Simulation summary

crystal; space group; method; volume [Å³/atom]; expt.
Ba3Ho2P4S16; Pbcn; r2SCAN; 25; volume 24.58 Å³/atom (293 K, diffraction)